## tantalum carbide (TaC), thin (110)-oriented layer, about 8 Å thick, with zirconium in place of the outermost tantalum
PBEsol results
avg. NN distance r_NN: 2.168 Å
geometric thickness (center to center of the outermost atoms): 6.222 Å
nearest-neighbour distance from a substitution site to the rest of the slab: 2.185 Å

## InSb, (110) film, about 9 Å thick
HSE06@PBE results
theoretical band gap: 1.2 eV

## zinc-blende MgSe (F-43m), (110) surface, 6.3 Å film
PBE+D3(BJ) results
electron affinity: 3.3 eV

## wurtzite cadmium oxide, (101̄0) face, 6.3 Å thin film
PBEsol results
avg. NN distance r_NN: 2.100 Å
separation of the film's two opposite outermost atomic planes: 4.441 Å
minimum atomic pair distance r_min: 2.081 Å

## W₃Mo₅ (No. 47), V_Mo× (site 1 of 4), supercell size: 32 atoms
r2SCAN results
near-Fermi-level density of states (DOS, window half-width ≈ 0.4 eV): 0.551 states/eV per atom

## MgHfTa₂O₈ (No. 5), V_Ta× (site 1 of 2), 24-atom cell, μ_i = μ_i(pure element)
PET-OMat-S+D3(BJ) (machine-learned potential) results
E_f: 16.3 eV

## Heusler FeCo2In (Fm-3m), (110) surface, 8.3 Å film
PET-OMat-S (machine-learned potential) results
surface energy σ: 1.5 J/m²

## 1T-TiSe2 (P-3m1), sheet, 5 layers
rev-vdW-DF2 results
work function: 5.5 eV

## TiSi (Cmmm), (010) surface, 6.2 Å film
r2SCAN+rVV10 results
work function: 3.6 eV

## SnSi2Ge3 (P3m1), P substituting for Ge (next to 3 Si and 1 Sn), 8.33% P
PBE results
lattice parameter along the a axis: 4.105 Å
lattice parameter c: 10.01 Å
⟨d_NN⟩ (dopant site, 4-fold coordination): 2.493 Å
volume change per atom: -0.436 %

## Si₄Ge₃Sn (No. 156)
LDA results
near-Fermi-level density of states (DOS, window half-width ≈ 0.4 eV): 0.090 states/eV per atom

## silicon carbide (SiC) (No. 156), (112̄0) face, 4.6 Å thin film
PBEsol results
surface energy σ: 2.7 J/m²
experiment: SiC (hexagonal, P63mc): mean surface energy = 3 J/m²

## Zn₃SSeTe (No. 156)
HSE06 results
theoretical band gap: 1.3 eV

## L10 PtPd (No. 123), Pd_Pt×, in-plane strain: -0.5% biaxial, plane: (001), cell size: 32 atoms, μ_Pd at the Pd-rich limit
PBEsol results
E_f: 0.0 eV

## GaN, sheet
PBE results
electron affinity: 3.1 eV

## InAlPSb (No. 156), (112̄0) face, 6.4 Å thin film
WC results
remark: doubtful: it includes the strain energy of another functional's geometry
surface energy σ: 0.4 J/m²

## AuNiSb₂ (No. 164), (112̄0) face, 4.2 Å thin film
optB88-vdW results
theoretical band gap: 0.0 eV

## NaKCl2 (R-3m)
LDA results
remark: doubtful: it includes the strain energy of another functional's geometry
formation energy: -2.0 eV atom⁻¹

## Au (Fm-3m)
optB88-vdW results
volume per atom: 18 Å³ per atom
experiment: volume = 16.88 Å³/atom (293 K, diffraction)

## iron(II) sulfide (FeS) (No. 62), (001) face, 8.4 Å thin film
optB86b-vdW results
remark: doubtful: it includes the strain energy of another functional's geometry
surface energy σ: 1.0 J/m²

## Nb₂AsP (No. 44)
PBEsol results
minimum optical phonon frequency ω_min at the Γ point (imaginary modes negative): 159.9 cm⁻¹

## Na₉SbP₂ (No. 71)
r2SCAN results
remark: doubtful: it includes the strain energy of another functional's geometry
excess enthalpy over a mechanical mixture of Fm3̄m Na₃P and Fm3̄m Na₃Sb: 10.58 meV atom⁻¹

## nickel (Ni) (No. 225), (001) face, 3.5 Å thin film
PBE results
near-Fermi-level density of states (DOS, window half-width ≈ 0.2 eV): 1.748 states/eV per atom
spin polarisation of the electronic states near the Fermi level: -78.53 %
largest local spin magnetic moment μ_spin: 0.726 μ_B

## In₂GaTe₃ (No. 164), Sn_Ga, sublattice concentration 1/4
PET-OMat-S (machine-learned potential) results
substitution energy: -0.2 eV